Simulation summary

At the r2SCAN+rVV10 level, the point defect V_O^{0} in Al1 Ba1 O1 Sr2 [Pmmm, no. 47] (30-atom cell) shows a density of states within about 0.4 eV of the Fermi level of 0.725 states/eV per atom.

At the DFT-HSE06 level, Ti2Ir2SiGe [P-6m2] shows a volume of 14.5 Å³ per atom.

According to DFT (LDA), Ga1 In1 Se2 [Pmm2, no. 25] has a hole mass (harmonic mean over directions) of 0.163 m_e.

At the PBEsol+SOC level, the (10-10) surface of AuCoS2 [R-3m] (3.8 Å film) shows a magnetic moment of 0.05 μB per atom.

At the r2SCAN+rVV10 level, the Ge1 Si5 (001) surface [P2/c, no. 13] (12.3 Å film, hydrogen-capped) (remark: doubtful: the cells may differ in a second way, such as a distortion that only some of them made, so their differences needn't come from the stated change) shows an electron affinity of 3.82 eV.

According to DFT-HSE06, Au3 K1 Sn3 [Pmmn, no. 59] has a computed band gap of 0.00 eV.

At the DFT-r2SCAN level, Tl substituting for Al in V4MoAl [P4/mmm] (1 in 4) (remark: doubtful) shows a substitution energy of 1.84 eV.

At the DFT-PBEsol level, Ba3 Ga3 Mn3 Pd1 Pt2 [Cm, no. 8] shows a density of states within about 0.4 eV of the Fermi level of 0.684 states/eV per atom, a spin polarisation near the Fermi level of -28.82 %, a largest spin moment on one atom of 3.362 μB and an energy of mixing from BaPdMnGa and BaPtMnGa in the R3m structure of -0.549 meV/atom.

According to DFT-r2SCAN, the point defect Zr_Al^{0} (14-fold site) in Al8 Fe4 Zr1 [C2/m, no. 12] (26-atom cell) has a mean outward shift of the defect site's first shell of neighbours of 0.034 Å and a largest shift of a host atom of 0.169 Å.

At the r2SCAN+SOC level, Pd4 V3 [P6/mmm, no. 191] shows a density of states within about 0.4 eV of the Fermi level of 0.869 states/eV per atom.

At the DFT (LDA) level, the (001) surface of SrMg2Rh [Cmcm] (4.0 Å film) shows a density of states within about 0.2 eV of the Fermi level of 0.503 states/eV per atom.

At the HISS level, Cd7 Na1 O8 [P4/mmm, no. 123] (far pair) shows a density of states within about 0.4 eV of the Fermi level of 0.395 states/eV per atom.

At the DFT-HSE06 level, the point defect Sn_Zn in kesterite Cu2ZnGeTe4 (1 in 4) (remark: doubtful) shows a substitution energy of 2.13 eV.

At the DFT-PBEsol level, the point defect Pb_Mg in C1 Mg2 [Fm-3m, no. 225] (1 in 32) (remark: doubtful) shows a net spin moment of the cell of 0.222 μB and a largest spin moment on one atom of 0.031 μB.

According to DFT (LDA), Cs1 Se2 Ti1 [C2/c, no. 15] has a largest spin moment on one atom of 0.695 μB.

When undoped ZrSSe (alloy, P-3m1) is measured, the band gap is 1.32 eV (optical absorption). At the DD-r2SCANH level, Cl substituting for Se (site 5 of 5) in ZrSSe [P3m1] (1 in 15) (remark: doubtful) shows a computed widest gap near the Fermi level of 0.818 eV, a net spin moment of the cell of 0.500 μB and a largest spin moment on one atom of 0.107 μB.

According to WC, Al1 In1 Sr1 Te4 [P4/nbm, no. 125] (remark: doubtful: it includes the strain energy of another functional's geometry) has a formation energy of -0.76 eV per atom.

At the SevenNet-0 (machine-learned potential) level, the point defect O_N (site 2 of 3) in In3 N7 Sc4 [R3, no. 146] (1 in 14) shows a substitution energy of -2.26 eV.

According to DFT-PBEsol, Al1 Fe1 Pd6 [P4/mmm, no. 123] has a density of states within about 0.4 eV of the Fermi level of 0.808 states/eV per atom, a spin polarisation near the Fermi level of -12.21 % and a largest spin moment on one atom of 3.269 μB.

At the DFT-PBEsol level, Al substituting for Pd in MoSi2-type Ti2Pd [I4/mmm] (1 in 9) shows a substitution energy of 0.85 eV.

According to DFT-r2SCAN, the point defect Te_Se (site 2 of 3) in Bi1 Se5 Y6 [C2/m, no. 12] (1 in 15) has a density of states within about 0.4 eV of the Fermi level of 0.438 states/eV per atom.

According to DFT-PBEsol, Al1 As3 Ga3 P1 [Pmm2, no. 25] has a volume of 22.1 Å³ per atom.

At the DFT-PBEsol level, the (110) surface of Ag2GeS2Se [Cmc21] (6.0 Å film) shows an electron affinity of 4.24 eV.

At the DFT-HSE06 level, the point defect Au_Pt in Al1 Ca1 Pt1 Sr1 [R3m, no. 160] (7.69% Au) shows a density of states within about 0.4 eV of the Fermi level of 0.645 states/eV per atom.

According to LAK, the point defect Lu_V in rutile VO2 (1 in 8) (remark: doubtful: it includes the strain energy of another functional's geometry) has a substitution energy of -1.68 eV.

At the DFT-HSE06 level, Ag3 In6 Sr2 [P-62m, no. 189] (remark: doubtful: it includes the strain energy of another functional's geometry) shows a formation energy of -0.31 eV per atom.

According to DFT-HSE06, the Mo1 P1 (110) surface [I41md, no. 109] (6.8 Å film) has a density of states within about 0.2 eV of the Fermi level of 0.479 states/eV per atom.

At the DFT-PBEsol level, a 2D sheet of Mo1 S4 W1 shows an electron affinity of 3.98 eV.

At the PBEsol+DMFT level, La2 Ni1 O6 Pt1 [C2/m, no. 12] (remark: not the ground state) shows a largest lasting moment of a d shell in the paramagnet of 1.807 μB and a largest instantaneous moment of a d shell of 1.868 μB.

According to PBEsol+DMFT, Ge1 Ti1 Zr1 [Ima2, no. 46] has a largest lasting moment of a d shell in the paramagnet of 0.094 μB, a largest instantaneous moment of a d shell of 1.638 μB and a mass enhancement of the quasiparticles of 1.113.

According to DFT-HSE06, the (110) surface of RhSn4 [I41/acd] (6.6 Å film) (remark: doubtful: it includes the strain energy of another functional's geometry) has a surface energy of 0.76 J/m².

At the DFT-HSE06 level, the point defect V_Pt^{0} in F9 Pd1 Pt2 [P321, no. 150] (36-atom cell, from the pure elements) (remark: doubtful: it includes the strain energy of another functional's geometry) shows a formation energy of -0.11 eV.